- Cd₅ZnS₃Se₃ (P3m1, No. 156), (0001) biaxial strain, ε = +1%: PET-OMat-S (machine-learned potential) atomic volume 27.3 A^3/atom
- rocksalt lead(II) telluride (Fm3̄m, No. 225), +1.2% uniaxial deformation along [001]: CHGNet 0.3.0 (machine-learned potential) atomic volume 35.6 A^3/atom; vs measured: unstrained PbTe (Fm-3m): volume 33.61 Å³/atom (298 K, diffraction)
- SnPbSi₂Ge₄ (I4̄, No. 82), (001) biaxial strain, ε = -2%: r²SCAN atomic volume 24.6 A^3/atom
- 8H-zinc(II) sulfide, (0001) biaxial strain, ε = -2%: PET-OMAD-S (machine-learned potential) atomic volume 18.7 A^3/atom; vs measured: unstrained ZnS (8-layer polytype, P63mc): volume 19.71 Å³/atom (diffraction)
- TiOCl2 (P4/mmm): LDA atomic volume 20.5 A^3/atom
- CdSnSi₂O₆ (C2/c, No. 15), (001) biaxial strain, ε = -1.2%: GGA-PBEsol atomic volume 12.6 A^3/atom
- CsTlTiCl6 (P3m1): PET-MAD-S 1.6 (machine-learned potential) atomic volume 28.8 A^3/atom
- ilmenite-type GeMnO₃ (R3̄, No. 148): LDA (remark: not the ground state) atomic volume 10.2 A^3/atom; vs measured: GeMnO3 (Pbca): volume 12.20 Å³/atom (diffraction)
- HfSn3S7Se (Pm), +1% uniaxial strain along [100]: SevenNet-0+D3(BJ) (machine-learned potential) atomic volume 22.4 A^3/atom
- Ga₂PF (R3m, No. 160): rev-vdW-DF2 atomic volume 18.3 A^3/atom
- C11b moly disilicide: PET-OMat-S (machine-learned potential) atomic volume 13.6 A^3/atom; vs measured: volume 13.42 Å³/atom (diffraction)
- AuCu3Sn4 (C2), +1% biaxial strain in the (001) plane: PET-MAD-S 1.6 (machine-learned potential) atomic volume 20.0 A^3/atom
- Mn2PtNi5 (Pmmm), +2% uniaxial strain along [100]: PET-OMat-S (machine-learned potential) atomic volume 12.0 A^3/atom
- WRuO₄ (P6̄m2, No. 187): r2SCAN+D3(BJ)-ATM (remark: doubtful) atomic volume 11.5 A^3/atom
- zinc diiodide (ZnI₂) (R3̄m, No. 166): rev-vdW-DF2 atomic volume 32.1 A^3/atom
- Ag₂CuSn (Pm, No. 6), (001) biaxial strain, ε = +2.4%: r²SCAN atomic volume 17.6 A^3/atom